First-principles data

With AM05, we obtain for a neutral Mo vacancy (site 1 of 3) in TaMo2N3 (space group No. 162) (36-atom supercell) (remark: doubtful: the average over energy may be far from the value at the Fermi level itself, and can even change the other way) a density of electronic states g(E) within roughly 0.4 eV on either side of the Fermi level of 0.362 states/eV per atom.

Calculations on HfTa3V8 (space group P3m1) with r2SCAN+SOC yield a density of electronic states g(E) within roughly 0.4 eV on either side of the Fermi level of 1.170 states/eV per atom.

With DFT (r2SCAN), we obtain for ScZn2 (space group No. 189) a density of electronic states g(E) within roughly 0.4 eV on either side of the Fermi level of 0.483 states/eV per atom.

Calculations on Au on the Ta site (site 1 of 2) in 4Hb-TaSe2 (6.25% Au doping) with HSE12s (remark: doubtful: the cells may differ in a second way, such as a distortion that only some of them made, so their differences needn't come from the stated change) yield a density of electronic states g(E) within roughly 0.4 eV on either side of the Fermi level of 0.432 states/eV per atom.

With BLYP, we obtain for Hg on the Ga site (4-fold site) in Ca2TaIr4Ga3 (space group No. 21) (1/9 substitution) a density of electronic states g(E) within roughly 0.4 eV on either side of the Fermi level of 0.510 states/eV per atom.

Calculations on Zr6Al2P (space group No. 157) with DFT-PBEsol yield a density of electronic states g(E) within roughly 0.4 eV on either side of the Fermi level of 1.029 states/eV per atom.

Calculations on Se substituting for P in La8P3NS3 (space group R-3m) (1 in 6) with DFT (r2SCAN) yield a density of electronic states g(E) within roughly 0.4 eV on either side of the Fermi level of 0.604 states/eV per atom.

Calculations on Sc2VFeO6 (space group P21/c) with WC yield a density of electronic states g(E) within roughly 0.4 eV on either side of the Fermi level of 0.705 states/eV per atom, a spin polarisation in the vicinity of the Fermi level of 1.48 % and a maximum local spin moment of 3.477 Bohr magnetons.

Calculations on Al on the Nb site in L12 NbRu3 (1/8 substitution) with DFT (r2SCAN) yield a density of electronic states g(E) within roughly 0.4 eV on either side of the Fermi level of 1.075 states/eV per atom.

Calculations on Ni substituting for Ir (next to 10 Ir and 2 Mn) in MnIr8 (space group I4/mmm) (1 in 24) with DFT-PBEsol yield a density of electronic states g(E) within roughly 0.4 eV on either side of the Fermi level of 0.916 states/eV per atom, a spin polarisation in the vicinity of the Fermi level of 8.65 % and a maximum local spin moment of 2.084 Bohr magnetons.

Calculations on Nb on the Ti site in TiTaWAl (space group No. 216) (1/8 substitution) with optB88-vdW (remark: doubtful) yield a density of electronic states g(E) within roughly 0.4 eV on either side of the Fermi level of 0.786 states/eV per atom.

With DFT-PBEsol, we obtain for a neutral F interstitial in VF3 (space group Pm-3m) (32-atom cell) a density of electronic states g(E) within roughly 0.4 eV on either side of the Fermi level of 0.701 states/eV per atom, a spin polarisation in the vicinity of the Fermi level of 91.04 %, a total magnetic moment per cell of 15 Bohr magnetons and a maximum local spin moment of 1.536 Bohr magnetons.

With DFT (r2SCAN), we obtain for Hf6Ta2C5N3 (space group Pm) a density of electronic states g(E) within roughly 0.4 eV on either side of the Fermi level of 0.257 states/eV per atom.

Calculations on YZnIn6 (space group No. 123) with DFT (LDA) yield a density of electronic states g(E) within roughly 0.4 eV on either side of the Fermi level of 0.505 states/eV per atom.

Calculations on Si substituting for Au in L12 AuCu3 (space group Pm-3m) (1 in 8) with DFT-PBEsol yield a density of electronic states g(E) within roughly 0.4 eV on either side of the Fermi level of 0.300 states/eV per atom.

With TM, we obtain for Ag on the In site (site 1 of 2) in Au4In3Sb (space group No. 139) (1/12 substitution) (remark: doubtful) a density of electronic states g(E) within roughly 0.4 eV on either side of the Fermi level of 0.344 states/eV per atom.

Calculations on As on the P site in Zr5Sn3P (space group No. 193) (1/4 substitution) with DFT (r2SCAN) yield a density of electronic states g(E) within roughly 0.4 eV on either side of the Fermi level of 0.484 states/eV per atom.

Calculations on a neutral Sb interstitial in YScSb2 (space group P-3m1) (36-atom cell) with hybrid DFT (HSE06) yield a density of electronic states g(E) within roughly 0.4 eV on either side of the Fermi level of 0.192 states/eV per atom.

With DFT-PBEsol, we obtain for Te substituting for Co in PtCoO2 (space group R-3m) (1 in 7) a density of electronic states g(E) within roughly 0.4 eV on either side of the Fermi level of 0.490 states/eV per atom.

Calculations on Tl on the Ga site in ZrAuGaSn (space group No. 47) (1/8 substitution) with DFT-PBEsol yield a density of electronic states g(E) within roughly 0.4 eV on either side of the Fermi level of 0.436 states/eV per atom.

Calculations on Nb substituting for Zr (16-fold site) in ZrCuAl2 (space group C2/m) (1 in 9) with DFT-PBEsol yield a density of electronic states g(E) within roughly 0.4 eV on either side of the Fermi level of 0.306 states/eV per atom.

Calculations on oP10-FeB4 with DFT-PBEsol yield a density of electronic states g(E) within roughly 0.4 eV on either side of the Fermi level of 0.356 states/eV per atom.

With DFT-PBEsol, we obtain for a neutral Ir vacancy (site 2 of 3) in TaIr5 (space group No. 65) (36-atom supercell) a density of electronic states g(E) within roughly 0.4 eV on either side of the Fermi level of 0.723 states/eV per atom.

Calculations on NbTi2Te5Se (space group No. 8) with rVV10 yield a density of electronic states g(E) within roughly 0.4 eV on either side of the Fermi level of 0.610 states/eV per atom and an enthalpy of mixing ΔH_mix from the C2/m end members NbTi2Te6 and NbTi2Se6 of 0.072 meV per atom.

Calculations on Sb on the S site in UPS (space group No. 129) (25% Sb doping) with DFT (r2SCAN) (remark: doubtful: the cell isn't fully relaxed) yield a density of electronic states g(E) within roughly 0.4 eV on either side of the Fermi level of 0.826 states/eV per atom, a spin polarisation in the vicinity of the Fermi level of 78.41 %, a total magnetic moment per cell of 8.978 Bohr magnetons and a maximum local spin moment of 2.332 Bohr magnetons.

With DFT (r2SCAN), we obtain for RhAg2Au6 (space group Immm) a density of electronic states g(E) within roughly 0.4 eV on either side of the Fermi level of 0.498 states/eV per atom and an enthalpy of mixing ΔH_mix from the I4/mmm end members RhAu8 and RhAg8 of -46.05 meV per atom.

Calculations on hcp Ni (space group No. 194) with DFT-PBEsol yield a density of electronic states g(E) within roughly 0.4 eV on either side of the Fermi level of 1.658 states/eV per atom, a spin polarisation in the vicinity of the Fermi level of -68.91 % and a maximum local spin moment of 0.634 Bohr magnetons. When Ni (Fm-3m) is measured, the ordered moment is 0.62 μB (for Ni, neutron scattering).

Calculations on Sr8Ir4CoPt3 (space group No. 160) with DFT (r2SCAN) yield a density of electronic states g(E) within roughly 0.4 eV on either side of the Fermi level of 0.586 states/eV per atom, a spin polarisation in the vicinity of the Fermi level of -11.33 % and a maximum local spin moment of 1.759 Bohr magnetons.

With r2SCAN-L, we obtain for MgAl3Sc2Cd2 (space group No. 71) a density of electronic states g(E) within roughly 0.4 eV on either side of the Fermi level of 0.493 states/eV per atom.

With mBEEF, we obtain for a neutral Se vacancy (site 2 of 5) in HfPt4Se10 (space group No. 164) (45-atom supercell) a density of electronic states g(E) within roughly 0.4 eV on either side of the Fermi level of 0.187 states/eV per atom.

With rVV10, we obtain for HfZrSe2Te2 (space group No. 164) a density of electronic states g(E) within roughly 0.4 eV on either side of the Fermi level of 0.239 states/eV per atom.

Calculations on VCuZn6 (space group No. 123) with HSE12s yield a density of electronic states g(E) within roughly 0.4 eV on either side of the Fermi level of 0.291 states/eV per atom.